Simulation summary

When CuAu-I-type platinum manganese is calculated with MACE-MPA-0 (a learned potential that was trained on PBE), at its own relaxed structure and not DFT's, the volume is 15.0 Å³/atom. Experiment gives it a volume of 13.79 Å³/atom (diffraction).
When foordite (tin niobate) is calculated with DFT (r2SCAN), the cohesive energy is 6.27 eV per atom.
When CeIr2 (Fd-3m) is calculated with DFT (r2SCAN), the net magnetic moment is 0.13 μB/atom.
We ran r²SCAN+D4, Reuss's bound, as under hydrostatic pressure on BaMgF4 (barium magnesium fluoride) (Cmc2_1) and found that its bulk modulus is 58 GPa. Experiment gives it a bulk modulus of 60.65 GPa (orthorhombic, 293 K, adiabatic, Hill average of measured single-crystal constants, ultrasonic pulse).
When perovskite potassium copper fluoride (I4/mcm) is calculated with r²SCAN+U, the formation energy is -2.42 eV/atom.
We ran DFT (r2SCAN) on SnTiRh2 (I4/mmm) and found that its lattice constant a is 4.124 Å and its lattice constant c is 7.315 Å.
We ran r²SCAN+rVV10 on GdAlO3 perovskite (Pnma) and found that its cohesive energy is 6.97 eV per atom.
We ran optB88-vdW on A15 trichromium silicide and found that its spin moment of Cr is 0.00 μB.
We ran r²SCAN+U on NiCO3 (R-3c) and found that its volume is 9.0 Å³/atom. Experiment gives it a volume of 8.98 Å³/atom (diffraction).
We ran r²SCAN+rVV10 on NaB3O5 (sodium triborate) (P2_1/c) and found that its cohesive energy is 6.39 eV per atom.
We ran B3LYP on ordered Ba0.6Sr0.4TiO3 (C2/m) (on the r2SCAN structure) and found that its computed least direct gap is 3.70 eV. Experimentally, Ba0.6Sr0.4TiO3 (alloy, Pm-3m) has a smallest direct gap of 3.55 eV (film, optical transmission).
When RhGe (Pnma) is calculated with PET-OMATPES (a learned potential that was trained on r²SCAN), at its own relaxed structure and not DFT's, the formation energy is -0.56 eV/atom. In experiments on it, the formation enthalpy is -110 kJ/mol (by direct synthesis calorimetry).
When Bi2ZnB2O7 (bismuth zinc oxyborate) (Pba2) (on the r2SCAN structure) is calculated with r²SCAN0, the computed least direct gap is 4.93 eV.
We ran DFT-PBEsol on KBO2 (potassium metaborate) (R-3c) and found that its volume is 14.1 Å³/atom. As measured, it has a volume of 14.37 Å³/atom (diffraction).
We ran revPBE on skutterudite Os4EuSb12 and found that its longitudinal speed of sound is 4.07 km/s, its transverse speed of sound is 2.22 km/s and its Debye temperature is 250 K. Measurements on it find a Debye temperature of 304 K (filled skutterudite, single crystal, calorimetric, with separate Einstein mode).
We ran vdW-DF2 on rock-salt NbC (Fm-3m) and found that its isotropic shear modulus is 176 GPa, its isotropic Young's modulus is 431 GPa, its isotropic Poisson's ratio is 0.223, its elastic constant C11 is 548 GPa, its elastic constant C12 is 115 GPa and its elastic constant C13 is 115 GPa. Experiment gives it a shear modulus of 182 GPa, a Young's modulus of 580 GPa, a Poisson's ratio of 0.22 (cubic, 293 K), a C11 of 620 GPa (rock salt, single crystal) and a C12 of 200 GPa (rock salt, single crystal).
We ran SCAN on A15 Nb3Ge (Pm-3n) and found that its volume is 16.9 Å³/atom. In experiments on it, the volume is 17.25 Å³/atom (diffraction).
When Ca12Al14O33 (I-4) is calculated with rVV10, the formation energy is -3.23 eV/atom. In the lab, Ca12Al14O33 (I-43d) shows a formation enthalpy of -19430 kJ/mol (298 K).
We ran r²SCAN0 on α-manganese arsenide and found that its lattice constant a is 3.815 Å and its lattice constant c is 5.978 Å. Experiment gives it a = 3.71, c = 5.69 Å (NiAs type).
When NaH (sodium hydride) (Fm-3m) is calculated with r²SCAN+rVV10, the cohesive energy is 2.03 eV per atom. Measurements on it find a cohesive energy of 1.98 eV per atom.
When cadmium silicon phosphide chalcopyrite is calculated with r²SCAN+D4 (remark: the highest of several in any direction), the LO phonon at Γ is 510 cm⁻¹.
We ran vdW-DF-cx on jadarite (LiNaHSiB3O8) and found that its bulk modulus is 55 GPa.
When tetragonal thallium monoselenide is calculated with PET-MAD (a learned potential that was trained on r²SCAN), at its own relaxed structure and not DFT's, the volume is 29.5 Å³/atom. Experiment gives it a volume of 28.02 Å³/atom (diffraction).
When hexagonal close-packed technetium is calculated with AM05, the isotropic shear modulus is 151 GPa, the isotropic Young's modulus is 394 GPa, the isotropic Poisson's ratio is 0.300, the elastic constant C11 is 536 GPa, the elastic constant C12 is 252 GPa and the elastic constant C13 is 196 GPa. When it is measured, the shear modulus is 123 GPa (hcp, polycrystal, 298 K), the Young's modulus is 322 GPa (hcp) and the Poisson's ratio is 0.309 (hcp, polycrystal, 298 K).
When skutterudite iridium triantimonide is calculated with DFT (r2SCAN), the longitudinal speed of sound is 4.68 km/s, the transverse speed of sound is 2.75 km/s and the Debye temperature is 308 K. When it is measured, the longitudinal speed of sound is 4675 m/s (skutterudite, 298 K, ultrasonic), the transverse speed of sound is 2717 m/s, or 2.717 km/s (skutterudite, 298 K, ultrasonic) and the Debye temperature is 303 K (skutterudite).
We ran PBEsol with ACBN0's U's on wurtzite zinc sulfide (P6_3mc) (on the r2SCAN structure) and found that its computed band gap is 3.60 eV. When it is measured, the band gap is 3.91 eV (2H, 2 K, gap at Gamma).
When rock-salt AgCl (Fm-3m) is calculated with r²SCAN+D4, the formation energy is -0.67 eV/atom. Measurements on it find a formation enthalpy of -126 kJ/mol (NaCl type).
When α-manganese sulfide (Fm-3m) is calculated with rev-vdW-DF2, the formation energy is -0.59 eV/atom. Experimentally, it has a formation enthalpy of -48.8 kcal/mol (green, I).
When K2NiF4-type ZrBa2S4 is calculated with SCAN, the computed least direct gap is 1.09 eV.
When W5B21 (P6_3/m) (on the r2SCAN structure) is calculated with RPA, the bulk modulus is 289 GPa.
When AuRbI3 (C2/m) is calculated with BEEF-vdW, the volume is 46.1 Å³/atom. In the lab, AuRbI3 (C2/m) shows a volume of 40.85 Å³/atom (295 K, diffraction).
When orthorhombic arsenic pentoxide is calculated with HSEsol, the computed band gap is 3.99 eV.